First-principles data

r2SCAN+D3(BJ) gives Hf2ZrSSe5 in Cm, #8 (+2% biaxial strain in the (001) plane) a volume of 25.7 Å³/atom.
HSE06 predicts that Ga3AlNAs3 in Pm has a volume of 19.2 Å³/atom.
LDA predicts that Ti2Se3 in R-3c, #167 has a volume of 19.3 Å³/atom.
Experimentally, unstrained NiGe (Pnma) has a volume of 13.40 Å³/atom (diffraction). PBEsol gives MnP-type nickel germanide (-2% biaxial strain in the (001) plane) a volume of 12.9 Å³/atom.
PBEsol gives Cd2Hg4STe5 in P3m1, #156 (+0.5% uniaxial strain along [1-100]) a volume of 32.8 Å³/atom.
PET-OMat-S (machine-learned potential) gives LiRuPdIn in F-43m, #216 a volume of 15.5 Å³/atom.
rVV10 gives PtTe5 in Cmmm a volume of 31.1 Å³/atom.
MACE-MPA-0 (machine-learned potential) gives ordered Mg0.25Hg0.75O in Pmmm, #47 (remark: doubtful: it relaxed to a cell whose proportions differ from the given one's by over 8%) a volume of 14.6 Å³/atom.
Measurements on unstrained Cu2ZnSnS4 (I-4) find a volume of 20.02 Å³/atom (293 K, diffraction). r2SCAN+SOC predicts that Cu2ZnSnS4 in I-4 (+1.2% biaxial strain in the (001) plane) has a volume of 20.0 Å³/atom.
PET-OMAD-S (machine-learned potential) predicts that ordered SnS0.2Se0.6Te0.2 in I4mm, #107 has a volume of 26.9 Å³/atom.
r2SCAN predicts that RbCrSe2 in R3m, #160 has a volume of 24.9 Å³/atom.
In the lab, WIr (Pmma) shows a volume of 14.78 Å³/atom (diffraction). LDA predicts that WIr in P4/mmm, #123 has a volume of 14.5 Å³/atom.